First-principles data

| Formula | Symmetry | Case | Functional | Remark | Result | experimental value |
|---|---|---|---|---|---|---|
| BaGe2As2 | P42mc | - | B1WC | - | calculated smallest direct gap 1.069 eV | - |
| In3Al2N3Sb2 | No. 44 | - | AM05 | doubtful: it includes the strain energy of another functional's geometry | formation energy 0.03 eV/atom | - |
| MnPdPt2Ni2 | No. 10 | using the MnFePt2Ni2 cell parameters | PBEsol | - | magnetic moment 0.00 μB/atom | - |
| W2NbS5Te | No. 156 | - | HSE06+D3(BJ) | - | calculated band gap 0.00 eV | - |
| TaW2C2 | No. 194 | - | PET-OMat-S (machine-learned potential) | - | lowest optical phonon at the zone centre (negative if imaginary) -60.84 cm⁻¹ | - |
| C5FeO5 | No. 15 | +2.4% biaxial strain parallel to (100), zero out-of-plane strain | r²SCAN+rVV10 | - | energy relative to the unstrained cell 1.248 meV/atom; mean in-plane stress, positive in tension 0.487 GPa | - |
| ZrPt4S4Se6 | No. 156 | - | HSE06+D3(BJ) | doubtful: the gap is so narrow that the bands may be crossed or inverted | calculated smallest direct gap 0.954 eV | - |
| SnSe2 | R-3m | on the lattice of PtSe2 | HSE06 | - | calculated band gap 0.42 eV | unstrained SnSe2 (phase not stated): band gap 1.0 eV (indirect, bulk) |
| HfTaNb2Ni4Si8 | No. 107 | AFM, alternating (110) planes | HSEsol | doubtful: it includes the strain energy of another functional's geometry | energy relative to the ferromagnetic start 101.9 meV per Ni atom | - |
| CrAu4 | No. 87 | 120° spiral magnetic order | PBEsol | - | density of states within about 0.4 eV of the Fermi level 0.481 states/eV per atom; largest spin moment on one atom 3.444 μB; energy relative to the parallel start -32.53 meV per Cr atom | CrAu4 (Au4X structure, I4/m): ordered moment 3.2 μB (for Cr, literature magnetic measurement) |
| C10H6Ga2F4N4 | No. 12 | +3% [001] uniaxial strain, lateral dimensions fixed | rVV10 | doubtful | hole mass (harmonic mean over directions) 3.564 m_e | - |
| CrGaF6 | R-3 | - | PBEsol | without LO-TO splitting | highest zone-center phonon 637 cm-1 | - |